We ran vdW-DF on CoCuPd8 (Cmmm) (at 9 GPa) and found that its total magnetic moment per atom is 0.38 μB/atom.
We ran PBEsol on HfCo2Cu (P4/mmm) and found that its total magnetic moment per atom is 0.16 μB/atom.
We ran r2SCAN+SOC on Na2Rh (Fm-3m) (at 1 GPa) and found that its total magnetic moment per atom is 0.28 μB/atom.
We ran HSEsol on tetragonal Fe₂Co₂PtNi (P4/mmm) and found that its total magnetic moment per atom is 1.94 μB/atom.
When cubic ScVF₆ (Fm-3m) is calculated with LDA+U, the total magnetic moment per atom is 0.25 μB/atom.
When tetragonal Cs₂MoOBr₅ (I4mm) ((001) plane strained biaxially by -3%) is calculated with HSE06, the total magnetic moment per atom is 0.11 μB/atom.
When CuSiO3 (Pmma) (-3% uniaxial strain along [010]) is calculated with rev-vdW-DF2+U (remark: not the ground state), the total magnetic moment per atom is 0.20 μB/atom.
When GdTaO4 (P2/c) (+3% shear strain between [010] and [100]) is calculated with HSE06, the total magnetic moment per atom is 1.17 μB/atom. When unstrained GdTaO4 (C2/c) is measured, the saturation moment per atom is 1.147 μB (powder, saturating magnetisation at 2 K and 9 T).
When CrMn2Ru (Fm-3m) (on the lattice of CrMn2Ni) is calculated with r²SCAN (remark: doubtful: a control may not isolate what it is meant to, or may not be quite as described), the total magnetic moment per atom is 2.46 μB/atom.
We ran WC on orthorhombic CoNiCuIn (Pmmm) and found that its total magnetic moment per atom is 0.28 μB/atom.
When VFeCoGa (F-43m) (+1.6% biaxial strain in the (001) plane) is calculated with PBEsol, the total magnetic moment per atom is 0.24 μB/atom.
When tetragonal Zr₅Cr (P4/mmm) is calculated with AM05, the total magnetic moment per atom is 0.36 μB/atom.
We ran rVV10 on trigonal V₃MoSe₂Te₆ (P3m1) and found that its total magnetic moment per atom is 0.25 μB/atom.
We ran MVS on orthorhombic MnCoPtNi (Pmmm) ((001) plane strained biaxially by +1.5%) and found that its total magnetic moment per atom is 1.72 μB/atom.
When rhombohedral Ir₂Cu₂Ni (R-3m) is calculated with PBEsol, the total magnetic moment per atom is 0.01 μB/atom.
When cubic NiIn₂ (Fm-3m) (lattice parameters set to PdIn₂ values) is calculated with r²SCAN, the total magnetic moment per atom is 0.00 μB/atom.
We ran r2SCAN+SOC on cubic WCu₃ (Pm-3m) and found that its total magnetic moment per atom is 0.33 μB/atom.
We ran r2SCAN+SOC on cubic Ti₃Ru (Fm-3m) and found that its total magnetic moment per atom is 0.71 μB/atom.
We ran mBEEF on LaCo2SiAs (I4mm) and found that its total magnetic moment per atom is 0.32 μB/atom.
When cubic Co₂Ge (Fm-3m) is calculated with HSE06 (remark: doubtful), the total magnetic moment per atom is 0.40 μB/atom.
We ran DD-RSH-CAM on rhombohedral GdAgO₂ (R-3m) and found that its total magnetic moment per atom is 1.75 μB/atom.
We ran r²SCAN on MnCo (Pm-3m) (+3.6% biaxial strain in the (110) plane, other dimensions held) and found that its total magnetic moment per atom is 2.04 μB/atom.
When monoclinic MnFe₂Ni₃ (P2/m) is calculated with r²SCAN (remark: doubtful: it relaxed to a cell whose proportions differ from the given one's by over 8%), the total magnetic moment per atom is 1.95 μB/atom.
We ran rVV10+SOC on 1T-CrTe₂ and found that its total magnetic moment per atom is 0.82 μB/atom. In experiments on it, the saturation moment per atom is 0.5667 μB.